First-principles data

Be (space group P63/mmc) by r²SCANh -> volume 7.9 Å³/atom; vs lab value: volume 8.11 Å³/atom (diffraction)
andradite garnet Fe2Ca3Si3O12 by HSEsol -> calculated least direct gap 3.97 eV
LaNiO2 (space group P4/mmm) by revTPSS -> spin moment of Ni 0.77 μB
orthorhombic KV2O13I3 (space group #46) by r²SCAN, corrected for spin-orbit coupling -> calculated least direct gap 1.85 eV
delta-yttrium(III) sulfide by optB86b-vdW -> volume 23.5 Å³/atom; vs lab value: volume 23.57 Å³/atom (293 K, diffraction)
1:2 ordered perovskite barium magnesium tantalate by r²SCAN0 -> energy of formation -3.34 eV/atom
trigonal manganese bromide (space group #164) by revPBE (remark: it relaxed far from the starting structure) -> volume 38.7 Å³/atom
CsDyZnTe3 (space group Cmcm), on the r2SCAN+rVV10 structure by B3LYP (remark: 4f levels left out) -> calculated least direct gap 2.50 eV; vs lab value: band gap 2.12 eV (approximate value)